Calculated properties

HSE06 run on monoclinic CaSnGeO5 in C2/c, #15 finished: net spin moment = 0.00 μB per atom
r²SCAN+U run on orthorhombic Li2VO3 in Cmcm, #63, element: O finished: surface oxygen vacancy formation energy = 5.48 eV
HSE06 with spin-orbit coupling run on tetragonal CdSn2As2 in I41/amd, #141 finished: computed VBM–CBM gap = 0.00 eV
r²SCAN+rVV10 run on trigonal Ca3Ga3NbSi2O14 in P321, #150 finished: shear modulus = 42 GPa, E-modulus = 113 GPa
r2SCAN run on orthorhombic Hf2CuN in Cmcm, #63, neutral point defect Va_N finished: vacancy-induced change in total magnetic moment = 0.00 μB
r²SCAN with independent particles and HSE06's gap, at 589 nm run on B4C in Cm, gap: HSE06, wavelength: 589, thickness: 500 finished: index of refraction at λ = 589 nm (if hν is below the direct bandgap) = 2.66, birefringence at 589 nm (if below the direct band gap) = 0.056
r2SCAN run on Cu4TiTe4 in R3m finished: E_f = -0.35 eV/atom
r²SCAN+rVV10 run on ScIr3B in Pm-3m, (221) surface finished: E_surf = 2.63 J/m2
HSE06 run on orthorhombic BaBi2Ta2O9 in Fmm2, #42 finished: mass density = 8.74 g cm⁻³, decomposition energy (negative if stable) = 9 meV atom⁻¹
r²SCAN+U+rVV10 run on CuC2S2O6F6 in P-1 finished: average volume per atom = 12.2 Å³ per atom [experiment: volume 13.02 Å³/atom (diffraction)]
HSE06 run on orthorhombic SrLu2O4 in Pnma, #62 finished: computed smallest valence-to-conduction band separation at the same k-point = 5.30 eV
r2SCAN run on (10-10) hexagonal LaTaSi3 surface in P63/mmc, #194 finished: WF = 3.92 eV
B3LYP run on Ba7VW8O32 in P1 (remark: the magnetic order is undecided) finished: largest local moment = 2.27 μB, magnetisation μ0M = 0.04 T
r²SCAN+rVV10 run on trigonal La2YO3 in P-3m1, #164 finished: bulk modulus K = 140 GPa
r2SCAN run on (001) orthorhombic K2AgNbS4 surface in Fddd, #70 finished: valence band maximum below the vacuum level = 5.10 eV
r2SCAN run on monoclinic Sr2InReO6 in P21/c, #14 finished: net spin moment = 0.20 μB per atom
r2SCAN run on cubic V6OsSi in Pm-3, #200 finished: net spin moment = 0.00 μB per atom
HSE06 run on Sc2GeTe4 in C2/m finished: average volume per atom = 29.8 Å³ per atom
r2SCAN run on monoclinic AgAsO3 in C2/c, #15 finished: mass density = 5.36 g cm⁻³, decomposition energy (negative if stable) = 39 meV atom⁻¹, crystal binding energy relative to isolated atoms = 3.80 eV/atom
r²SCAN+rVV10 run on trigonal Ag2InGaO4 in P-3m1, #164 finished: net spin moment = 0.00 μB per atom
HSE06 run on Ge3P4 in P-43m finished: computed VBM–CBM gap = 0.78 eV
r²SCAN+rVV10 run on tetragonal Ga4PbSb2Te in I-42m, #121 finished: bulk modulus K = 47 GPa
r²SCAN+rVV10 run on (001) tetragonal Ag3Hg2In3Te8 surface in P-4, #81 finished: E_surf = 0.24 J/m2
r²SCAN+rVV10 run on ZrV2Ga4 in I4/mmm finished: E_f = -0.52 eV/atom
r2SCAN run on orthorhombic Ba4Nb14O23 in Cmmm, #65 finished: shear modulus = 98 GPa, E-modulus = 250 GPa
r2SCAN run on orthorhombic Ti2VPt5 in Ibam, #72 finished: mass density = 15.40 g cm⁻³, decomposition energy (negative if stable) = 27 meV atom⁻¹, crystal binding energy relative to isolated atoms = 6.17 eV/atom, DOS at EF = 0.70 per eV per atom
r2SCAN run on tetragonal LiMgAg3 in P4/mmm, #123 finished: bulk modulus K = 63 GPa
r²SCAN+rVV10 run on Lu2Zr2O7 in C2/m, (111) surface finished: E_surf = 1.16 J/m2
r2SCAN run on trigonal RbBa7Ru16O48 in P-31m, #162 finished: shear modulus = 36 GPa, E-modulus = 96 GPa
r2SCAN run on Cs3AuSi4 in Pmmn, (100) surface finished: E_surf = 0.32 J/m2
r²SCAN+rVV10 run on tetragonal Ba5In4Bi5 in P4nc, #104 finished: net spin moment = 0.00 μB per atom
G0W0 with spin-orbit coupling run on BiCd2O2(AsO4) in Cmc21 finished: computed VBM–CBM gap = 4.21 eV